Simulation summary

Formula & Symmetry & Case & Method & Remark & Result & experiment \\
\hline
Hf$_{2}$Zr$_{4}$PtAu$_{3}$Ni$_{2}$Al$_{6}$ & Cm & - & LDA & doubtful: it includes the strain energy of another functional's geometry & energy of mixing ΔE$_{mix}$ (reference states: HfZr$_{2}$Pt$_{2}$NiAl$_{3}$ and HfZr$_{2}$Au$_{2}$NiAl$_{3}$, both in space group Amm2) 2.410 meV atom⁻¹ & - \\
Sr2TiO3F2 & P4/nmm & (100) surface, 3.8 Å film & HSE12s & - & computed bandgap energy 5.7 eV & bulk Sr2TiO3F2 (P4/nmm): band gap 3.36 eV (powder, 295 K, diffuse reflectance) \\
Ag2ZnSiO4 & Pc & As substituting for O (site 1 of 4), 1 in 16 & PBEsol & doubtful: the moment doesn't fit the electron count, so bands are partly filled on this k-mesh & total spin moment m$_{s}$ of the cell 0.591 μ_B; maximum site-projected spin moment 0.091 μ_B & - \\
ordered In$_{0.25}$Al$_{0.625}$Ga$_{0.125}$Se$_{0.5}$S$_{0.5}$ & Cm & - & LDA & doubtful: it includes the strain energy of another functional's geometry & formation energy from the elements -0.7 eV atom⁻¹ & - \\
Ti$_{4}$Pd & I4/mmm & - & MS-PBEl & - & average DOS within approximately ±0.2 eV of the Fermi level 1.317 states/eV per atom & - \\
MgY$_{3}$Ir$_{2}$ & P4/mmm & - & PET-MAD-S 1.6 (machine-learned potential) & - & C$_{44}$ 44.40 GPa; Poisson's ratio (Voigt–Reuss–Hill average) 0.285; longitudinal acoustic velocity (polycrystalline average) 3.686 km s⁻¹; shear sound speed (polycrystalline) 2.022 km s⁻¹; Debye temperature from elastic constants 237.3 K & - \\
KFeCr$_{2}$O$_{8}$ & C2/m & - & HISS & not the ground state & computed largest eigenvalue gap in the neighborhood of the Fermi level 3.542 eV; computed gap between the highest occupied and lowest unoccupied levels 3.542 eV; maximum site-projected spin moment 4.228 μ_B & - \\
RuAl2 & I4/mmm & Zr substituting for Ru, 1 in 9 & TPSS & doubtful: the moment doesn't fit the electron count, so bands are partly filled on this k-mesh & total spin moment m$_{s}$ of the cell 0.721 μ_B; maximum site-projected spin moment 0.242 μ_B & - \\
Co$_{4}$NiCu$_{2}$ & R$\bar{3}$m & - & PET-OMat-S (machine-learned potential) & - & C$_{44}$ 67.06 GPa; Poisson's ratio (Voigt–Reuss–Hill average) 0.299; longitudinal acoustic velocity (polycrystalline average) 5.635 km s⁻¹; shear sound speed (polycrystalline) 3.015 km s⁻¹; Debye temperature from elastic constants 449.7 K & - \\
Mg2RhSi & P63/mmc & neutral Rh vacancy, 32-atom cell, from the pure elements & HSE06 & doubtful: it includes the strain energy of another functional's geometry & energy of formation 4.1 eV & - \\
VMn$_{2}$Al$_{5}$ & I4/mmm & neutral vacancy on the aluminum sublattice (v$_\text{Al}$) (next to 8 Al and 4 V), calculated in a cell of 32 atoms & SOGGA & - & average DOS within approximately ±0.4 eV of the Fermi level 0.546 states/eV per atom; spin polarization near the Fermi level -26.94 %; total spin moment m$_{s}$ of the cell 18.76 μ_B; maximum site-projected spin moment 2.418 μ_B & - \\
D022 tantalum trialuminide & - & - & SCAN & - & average DOS within approximately ±0.4 eV of the Fermi level 0.165 states/eV per atom & - \\
Cs$_{2}$SrMnBr$_{6}$ & P$\bar{3}$m1 & - & HSE06 & - & maximum site-projected spin moment 4.675 μ_B & - \\
Ti$_{3}$TaW$_{4}$(100) surface & Cmm2 & t$_{film}$ = 7.9 Å & optB88-vdW & doubtful: it includes the strain energy of another functional's geometry & E$_{surf}$ 2.9 J m-2 & - \\
Al$_{2}$GeO$_{5}$(001) surface & Cmcm & t$_{film}$ = 4.7 Å & MACE-MPA-0 (machine-learned potential) & - & E$_{surf}$ 1.6 J m-2 & - \\
MgSn$_{4}$Te$_{5}$ & R$\bar{3}$m & - & r2SCAN & - & unit-cell edge length a 4.458 Å; unit-cell parameter c 54.49 Å; crystallographic density D$_{x}$ 6.040 g/cc; average nearest-neighbor distance 3.130 Å; minimum interatomic distance 3.037 Å & - \\
Nb$_{8}$V$_{2}$Mo(100) surface & C2/m & t$_{film}$ = 22.6 Å & PBEsol & - & E$_{surf}$ 2.8 J m-2 & - \\
Si$_{3}$Ge$_{2}$C & Cmc2$_{1}$ & - & GFN1-xTB (tight binding) & - & cell volume per atom 18 Å³ per atom & - \\
Pd$_{13}$Ag$_{3}$ & Amm2 & neutral vacancy on the palladium sublattice (VPd) (site 4 of 7), calculated in a cell of 32 atoms & TM & - & average DOS within approximately ±0.4 eV of the Fermi level 1.330 states/eV per atom & - \\
Cs$_{2}$CdPb & Cmcm & - & PET-OMat-S (machine-learned potential) & - & formation energy from the elements -0.2 eV atom⁻¹ & - \\
MoSi$_{3}$C$_{4}$ & P1 & neutral vacancy on the carbon sublattice (VC) (site 2 of 4), calculated in a cell of 32 atoms & r2SCAN & doubtful: the cells may differ in a second way, such as a distortion that only some of them made, so their differences needn't come from the stated change & average DOS within approximately ±0.4 eV of the Fermi level 0.253 states/eV per atom & - \\
La$_{2}$Rh$_{2}$Pd(100) surface & Immm & t$_{film}$ = 6.9 Å & r2SCAN & - & E$_{surf}$ 1.2 J m-2 & - \\
InAl$_{2}$As$_{2}$Sb(100) surface & I$\bar{4}$m2 & t$_{film}$ = 10.6 Å & r2SCAN & - & E$_{vac}$ − E$_{CBM}$ 4.2 eV & - \\
Ta$_{2}$Pt & I4/mmm & - & PET-OMAD-S (machine-learned potential) & - & compression modulus 237 GPa & - \\
YZn$_{2}$Ga & - & (10$\bar{1}$0)-oriented slab, ~7 Å thick, indexed on the ordered crystal's axes & r2SCAN & doubtful & average DOS within approximately ±0.2 eV of the Fermi level 0.444 states/eV per atom & - \\
Rb$_{2}$CdFCl$_{3}$(100) surface & Immm & t$_{film}$ = 11.1 Å & HSE12s & - & E$_{vac}$ − E$_{CBM}$ 2.2 eV & - \\
SbSI & C2/m & Br substituting for I, 1 in 12 & r2SCAN+D3(BJ) & - & computed largest eigenvalue gap in the neighborhood of the Fermi level 1.639 eV; computed gap between the highest occupied and lowest unoccupied levels 1.639 eV & undoped SbSI (phase not stated): band gap 1.79 eV (indirect forbidden, powdered single crystals, diffuse reflectance) \\
LiCd$_{2}$GaSe$_{4}$ & I$\bar{4}$2m & - & PBEsol & - & crystallographic density D$_{x}$ 4.996 g/cc; average nearest-neighbor distance 2.492 Å; unit-cell edge length a 5.987 Å; unit-cell parameter c 11.45 Å; average distance d$_{avg}$ from Se to the 4 nearest atoms 2.558 Å & - \\
TiCuAl$_{2}$(11$\bar{2}$0) surface & R$\bar{3}$m & t$_{film}$ = 7.1 Å & HISS & doubtful: it includes the strain energy of another functional's geometry & E$_{surf}$ 1.3 J m-2 & - \\
ordered In$_{0.375}$Ga$_{0.625}$As & R3m & neutral vacancy on the arsenic sublattice (VAs) (site 6 of 8), vs. pure elements, 48 atoms/cell & SG4 & doubtful: it includes the strain energy of another functional's geometry & energy of formation 3.0 eV & - \\
Co$_{6}$Cu(001) surface & C2/m & t$_{film}$ = 7.3 Å & PBEsol & - & average DOS within approximately ±0.2 eV of the Fermi level 1.028 states/eV per atom; spin polarization near the Fermi level -66.39 %; maximum site-projected spin moment 1.840 μ_B & - \\
Nb6Mo5Ru & Immm & (001) surface, 6.8 Å film & rev-vdW-DF2 & - & average DOS within approximately ±0.2 eV of the Fermi level 1.265 states/eV per atom & - \\